Calculated properties

Fe2Ge (Pbcm) by r2SCAN => volume per atom 12.7 Å³ per atom
Co2IrPd2 (P63/mmc) by r2SCAN => volume per atom 13.4 Å³ per atom
chromium vanadate (#35) by r2SCAN+U => volume per atom 9.9 Å³ per atom [experimental value: CrVO4 (Cmcm): volume = 11.38 Å³/atom (diffraction)]
germanium dioxide (#82) by PBE => volume per atom 24.3 Å³ per atom [experimental value: GeO2 (P42/mnm): volume = 9.23 Å³/atom (diffraction)]